Calculated properties

Pb3Si2C3 in Fmm2 was studied in DFT-PBEsol (remark: without LO-TO splitting), where its highest optical phonon frequency at Γ equals 882 1/cm.
L21 AlNbRu2 (+1.5% isotropic strain within the (001) plane) was studied in rev-vdW-DF2 (remark: without LO-TO splitting), where its highest optical phonon frequency at Γ equals 300 1/cm.
Within DFT-PBEsol, monoclinic intermetallic La2CoRh2Ni in C2/m (+0.8% uniaxial strain parallel to [010]) (remark: without LO-TO splitting) is found to have a highest optical phonon frequency at Γ of 246 1/cm.
hexagonal indium tin antimonide (InSnSb) in P63mc was studied in DFT-PBEsol (remark: without LO-TO splitting), where its highest optical phonon frequency at Γ equals 133 1/cm.
Within EAM (force field), tetragonal intermetallic AgCu5 in P4/mmm (+0.75% uniaxial strain parallel to [110]) (remark: without LO-TO splitting) is found to have a highest optical phonon frequency at Γ of 253 1/cm.
Within DFT-PBEsol, MgZnO2 in P-6m2 (+2.4% uniaxial strain along [1-100]) (remark: without LO-TO splitting) is found to have a highest optical phonon frequency at Γ of 499 1/cm.
orthorhombic MgO4S in Cmcm (under 7.5 GPa pressure) was studied in DFT-PBEsol (remark: without LO-TO splitting), where its highest optical phonon frequency at Γ equals 1281 1/cm. Experimentally, MgO4S (Pnma) at ambient pressure has a highest zone-centre phonon of 1256 cm⁻¹ (powder, Raman spectroscopy).
Within DFT-PBEsol, orthorhombic Cu3S2TaTe2 in Cmm2 (remark: without LO-TO splitting) is found to have a highest optical phonon frequency at Γ of 403 1/cm.
Within PET-MAD-S 1.6 (machine-learned potential), AuCoSe2 in P63/mmc (remark: without LO-TO splitting) is found to have a highest optical phonon frequency at Γ of 315 1/cm.
Within DFT-r2SCAN, tetragonal Cs2I4Se in I4/mmm (-2.4% isotropic strain within the (001) plane) (remark: without LO-TO splitting) is found to have a highest optical phonon frequency at Γ of 141 1/cm.
Within MACE-MPA-0 (machine-learned potential), rhombohedral lithium cadmium tin bromide (Li2CdSnBr6) in R3 (+1.5% isotropic strain within the (10-10) plane) (remark: without LO-TO splitting) is found to have a highest optical phonon frequency at Γ of 211 1/cm.
Within DFT-r2SCAN, orthorhombic Cl4F4KRb3 in Amm2 (shear strain of +3.6% between the [001] and [100] directions) (remark: without LO-TO splitting) is found to have a highest optical phonon frequency at Γ of 428 1/cm.